First-principles data

Calculations on orthorhombic Mo2NbSi8Zr (Amm2, no. 38) with MACE-MPA-0 (machine-learned potential) (remark: doubtful: it relaxed to a cell whose proportions differ from the given one's by over 8%) yield an arithmetic mean of the Voigt and Reuss shear moduli of 58.17 GPa, a Hill-averaged Young's modulus of 156.9 GPa, a Poisson's ratio ν_H in the Hill approximation of 0.348, an isotropic aggregate V_P of 6.705 km s⁻¹, a transverse elastic wave velocity in the polycrystal of 3.235 km s⁻¹ and a Debye temperature Θ_D from the average sound velocity of 439.4 K.
With SevenNet-l3i5 (machine-learned potential), we obtain for tetragonal CoRu2Sn (P42/mmc, no. 131) an arithmetic mean of the Voigt and Reuss shear moduli of 32.92 GPa, a Hill-averaged Young's modulus of 93.93 GPa, a max. Γ phonon freq. (computed cell) of 251.2 cm-1, an energy relative to the ordered Fm-3m structure of 30.48 meV atom⁻¹ and a Poisson's ratio ν_H in the Hill approximation of 0.427.
With DFT (PBE), we obtain for Li2InPb (Fm-3m) an arithmetic mean of the Voigt and Reuss shear moduli of 14.49 GPa, a Hill-averaged Young's modulus of 37.96 GPa, a c11 of 42.81 GPa, a c12 of 28.65 GPa, a c44 of 23.30 GPa and a Poisson's ratio ν_H in the Hill approximation of 0.310.
With PET-OMat-S (machine-learned potential), we obtain for tetragonal NiRuSi2 (P4/mmm, no. 123) an arithmetic mean of the Voigt and Reuss shear moduli of 65.85 GPa, a Hill-averaged Young's modulus of 178.7 GPa, a c11 of 298.6 GPa, a c12 of 141.9 GPa, a c13 of 173.9 GPa and a c33 of 302.3 GPa.
With PET-OMat-S (machine-learned potential), we obtain for beta-mercury(II) sulfide (F-43m, no. 216) (at the lattice parameters of CdS) an arithmetic mean of the Voigt and Reuss shear moduli of 17.61 GPa, a Hill-averaged Young's modulus of 47.99 GPa, a c11 of 70.73 GPa, a c12 of 51.85 GPa, a c44 of 26.70 GPa and a Poisson's ratio ν_H in the Hill approximation of 0.362. When unstrained HgS (cubic, F-43m) is measured, the C44 is 26.4 GPa. When unstrained HgS (β, F-43m) is measured, the C11 is 81.3 GPa (300 K) and the C12 is 62.2 GPa (300 K).
Calculations on TlPbI3 (Pm-3m) with MACE-MPA-0+D3(BJ) (machine-learned potential) yield an arithmetic mean of the Voigt and Reuss shear moduli of 5.77 GPa, a Hill-averaged Young's modulus of 15.88 GPa, a c11 of 48.74 GPa, a c12 of 7.43 GPa, a c44 of 1.50 GPa and a Poisson's ratio ν_H in the Hill approximation of 0.375.
With DFT-LDA, we obtain for wurtzite indium monoantimonide an arithmetic mean of the Voigt and Reuss shear moduli of 21.80 GPa, a Hill-averaged Young's modulus of 56.53 GPa, a relative energy vs. the sphalerite-type polymorph of 11.10 meV atom⁻¹, a Poisson's ratio ν_H in the Hill approximation of 0.297, a Vickers hardness predicted by an empirical model of 3.292 GPa and an isotropic aggregate V_P of 3.599 km s⁻¹. When InSb (F-43m) is measured, the Poisson's ratio is 0.298 (isotropic average of measured elastic constants) and the longitudinal speed of sound is 3.7 km/s. When InSb (sphalerite, F-43m) is measured, the Knoop hardness is 2.2 GPa (25 g load). When InSb (zincblende, F-43m) is measured, the shear modulus is 24.2 GPa (isotropic polycrystal average) and the Young's modulus is 61.9 GPa (isotropic polycrystal average).
With PW91, we obtain for trigonal InN3Sc2 (P-3m1, no. 164) an arithmetic mean of the Voigt and Reuss shear moduli of 112.8 GPa, a Hill-averaged Young's modulus of 280.4 GPa, a c11 of 369.5 GPa, a c12 of 100.9 GPa and a c13 of 84.62 GPa.
With DFT (PBE), we obtain for rock-salt scandium(III) nitride an arithmetic mean of the Voigt and Reuss shear moduli of 155.0 GPa, a Hill-averaged Young's modulus of 369.1 GPa, a c11 of 386.5 GPa, a c12 of 105.0 GPa, a c44 of 165.3 GPa and a Poisson's ratio ν_H in the Hill approximation of 0.191.
With rigid-ion Morse (force field), we obtain for tetragonal BaO9Sr2Zr3 (P4/mmm, no. 123) an arithmetic mean of the Voigt and Reuss shear moduli of 101.4 GPa, a Hill-averaged Young's modulus of 256.4 GPa, a c11 of 391.5 GPa, a c12 of 76.47 GPa, a c13 of 75.50 GPa and a c33 of 392.0 GPa.
With MACE-MPA-0 (machine-learned potential), we obtain for Eu3CdO4 (Pm-3m) an arithmetic mean of the Voigt and Reuss shear moduli of 55.78 GPa, a Hill-averaged Young's modulus of 140.3 GPa, a c11 of 182.4 GPa, a c12 of 53.48 GPa, a c44 of 50.64 GPa and a Poisson's ratio ν_H in the Hill approximation of 0.258.
Calculations on tetragonal C2MoZr (P4/mmm, no. 123) with PET-MAD-S 1.6 (machine-learned potential) yield an arithmetic mean of the Voigt and Reuss shear moduli of 124.8 GPa, a Hill-averaged Young's modulus of 321.4 GPa, a c11 of 387.8 GPa, a c12 of 257.7 GPa, a c13 of 109.7 GPa and a c33 of 542.7 GPa.
With PET-OMat-S (machine-learned potential), we obtain for tetragonal InPtSn (P-4m2, no. 115) an arithmetic mean of the Voigt and Reuss shear moduli of 25.15 GPa, a Hill-averaged Young's modulus of 69.00 GPa, a max. Γ phonon freq. (computed cell) of 157.1 cm-1, an energy relative to the ordered Pmmn structure of 0.569 meV atom⁻¹, a Poisson's ratio ν_H in the Hill approximation of 0.371 and an isotropic aggregate V_P of 3.442 km s⁻¹.
Calculations on rhombohedral ordered Sc0.5Al0.5N (R-3m, no. 166) with PET-OMat-S (machine-learned potential) yield an arithmetic mean of the Voigt and Reuss shear moduli of 140.7 GPa, a Hill-averaged Young's modulus of 346.9 GPa, a c11 of 437.9 GPa, a c12 of 126.0 GPa, a c13 of 87.46 GPa and a c33 of 468.2 GPa.
Calculations on orthorhombic ReRu2Si2Y (Cmmm, no. 65) with SevenNet-0 (machine-learned potential) yield an arithmetic mean of the Voigt and Reuss shear moduli of 49.01 GPa, a Hill-averaged Young's modulus of 135.2 GPa, a Poisson's ratio ν_H in the Hill approximation of 0.379, an isotropic aggregate V_P of 5.285 km s⁻¹, a transverse elastic wave velocity in the polycrystal of 2.335 km s⁻¹ and a Debye temperature Θ_D from the average sound velocity of 308.7 K.
Calculations on monoclinic N6Nb5Ta (C2/m, no. 12) with PET-MAD-S 1.6 (machine-learned potential) yield an arithmetic mean of the Voigt and Reuss shear moduli of 113.0 GPa and a Hill-averaged Young's modulus of 296.0 GPa.
With DFT-LDA, we obtain for trigonal AlAs2In2Sb (P3m1, no. 156) an arithmetic mean of the Voigt and Reuss shear moduli of 27.23 GPa, a Hill-averaged Young's modulus of 70.75 GPa, a c11 of 97.22 GPa, a c12 of 41.61 GPa, a c13 of 34.38 GPa and a c33 of 112.8 GPa.
With MACE-MPA-0 (machine-learned potential), we obtain for rhombohedral Hf2N5Ta3 (R-3m, no. 166) an arithmetic mean of the Voigt and Reuss shear moduli of 75.46 GPa, a Hill-averaged Young's modulus of 209.8 GPa, a c11 of 419.3 GPa, a c12 of 267.4 GPa, a c13 of 277.5 GPa and a c33 of 382.9 GPa.
Calculations on Ta2W3C2N3 (P3m1) with PET-OMAD-S (machine-learned potential) yield an arithmetic mean of the Voigt and Reuss shear moduli of 213.0 GPa, a Hill-averaged Young's modulus of 532.1 GPa, a c11 of 602.9 GPa, a c12 of 206.0 GPa, a c13 of 204.6 GPa and a c33 of 756.0 GPa.
Calculations on monoclinic HfSi4TiZr2 (Pm, no. 6) with MACE-MPA-0 (machine-learned potential) yield an arithmetic mean of the Voigt and Reuss shear moduli of 101.4 GPa and a Hill-averaged Young's modulus of 249.9 GPa.
Calculations on cubic dipotassium hexachlorotungstate (K2WCl6) (Fm-3m, no. 225) with SevenNet-l3i5 (machine-learned potential) yield an arithmetic mean of the Voigt and Reuss shear moduli of 3.75 GPa, a Hill-averaged Young's modulus of 10.11 GPa, a c11 of 13.70 GPa, a c12 of 9.92 GPa, a c44 of 5.91 GPa and a Poisson's ratio ν_H in the Hill approximation of 0.349.
With MACE-MPA-0 (machine-learned potential), we obtain for AlScSi2O7 (C2) an arithmetic mean of the Voigt and Reuss shear moduli of 73.67 GPa, a Hill-averaged Young's modulus of 192.7 GPa, a Poisson's ratio ν_H in the Hill approximation of 0.307, an isotropic aggregate V_P of 8.870 km s⁻¹, a transverse elastic wave velocity in the polycrystal of 4.676 km s⁻¹ and a Debye temperature Θ_D from the average sound velocity of 705.1 K.
Calculations on trigonal ClFe2N (P3m1, no. 156) with PET-OMat-S (machine-learned potential) yield an arithmetic mean of the Voigt and Reuss shear moduli of 34.09 GPa, a Hill-averaged Young's modulus of 87.79 GPa, a c11 of 151.2 GPa, a c12 of 90.81 GPa, a c13 of 23.75 GPa and a c33 of 90.52 GPa.
Calculations on monoclinic CoFe7 (P2/m, no. 10) with MACE-MPA-0 (machine-learned potential) yield an arithmetic mean of the Voigt and Reuss shear moduli of 99.45 GPa and a Hill-averaged Young's modulus of 258.1 GPa.
Calculations on wurtzite InAs (P63mc) with PET-OMat-S+D3(BJ) (machine-learned potential) yield an arithmetic mean of the Voigt and Reuss shear moduli of 24.65 GPa, a Hill-averaged Young's modulus of 63.99 GPa, a c11 of 87.60 GPa, a c12 of 41.58 GPa, a c13 of 27.69 GPa and a c33 of 105.9 GPa. In the lab, InAs (F-43m) shows a shear modulus of 28 GPa and a Young's modulus of 74 GPa.
Calculations on monoclinic AlAsBSb (Pm, no. 6) with SevenNet-0 (machine-learned potential) yield an arithmetic mean of the Voigt and Reuss shear moduli of 27.31 GPa and a Hill-averaged Young's modulus of 72.34 GPa.
Calculations on monoclinic Cu2InO4Sc (C2/m, no. 12) with MACE-MPA-0 (machine-learned potential) yield an arithmetic mean of the Voigt and Reuss shear moduli of 34.54 GPa, a Hill-averaged Young's modulus of 94.43 GPa, a Poisson's ratio ν_H in the Hill approximation of 0.367, an isotropic aggregate V_P of 5.573 km s⁻¹, a transverse elastic wave velocity in the polycrystal of 2.554 km s⁻¹ and a Debye temperature Θ_D from the average sound velocity of 357.6 K.
Calculations on monoclinic EuMg4Sb4Sr (P2/m, no. 10) with PET-OMat-S (machine-learned potential) yield an arithmetic mean of the Voigt and Reuss shear moduli of 25.46 GPa, a Hill-averaged Young's modulus of 62.16 GPa, a Poisson's ratio ν_H in the Hill approximation of 0.221, an isotropic aggregate V_P of 3.967 km s⁻¹, a transverse elastic wave velocity in the polycrystal of 2.375 km s⁻¹ and a Debye temperature Θ_D from the average sound velocity of 251.0 K.
With rigid-ion Morse (force field), we obtain for orthorhombic CaO4Zn3 (Amm2, no. 38) an arithmetic mean of the Voigt and Reuss shear moduli of 15.53 GPa, a Hill-averaged Young's modulus of 44.61 GPa, a Poisson's ratio ν_H in the Hill approximation of 0.436, an isotropic aggregate V_P of 5.402 km s⁻¹, a transverse elastic wave velocity in the polycrystal of 1.817 km s⁻¹ and a Debye temperature Θ_D from the average sound velocity of 260.1 K.
Calculations on monoclinic ordered Sc0.5In0.5N (C2/m, no. 12) with MACE-MPA-0 (machine-learned potential) yield an arithmetic mean of the Voigt and Reuss shear moduli of 107.3 GPa, a Hill-averaged Young's modulus of 267.4 GPa, a Poisson's ratio ν_H in the Hill approximation of 0.246, an isotropic aggregate V_P of 7.064 km s⁻¹, a transverse elastic wave velocity in the polycrystal of 4.101 km s⁻¹ and a Debye temperature Θ_D from the average sound velocity of 588.2 K.
With SevenNet-l3i5 (machine-learned potential), we obtain for trigonal AlNO4 (P3221, no. 154) an arithmetic mean of the Voigt and Reuss shear moduli of 37.01 GPa, a Hill-averaged Young's modulus of 94.87 GPa, a c11 of 102.1 GPa, a c12 of 47.86 GPa, a c13 of 51.42 GPa and a c33 of 161.4 GPa.
Calculations on cubic BaLaNi2S6 (Fm-3m, no. 225) with PET-OMat-S (machine-learned potential) yield an arithmetic mean of the Voigt and Reuss shear moduli of 18.10 GPa, a Hill-averaged Young's modulus of 50.62 GPa, a c11 of 128.7 GPa, a c12 of 60.20 GPa, a c44 of 11.46 GPa and a Poisson's ratio ν_H in the Hill approximation of 0.398.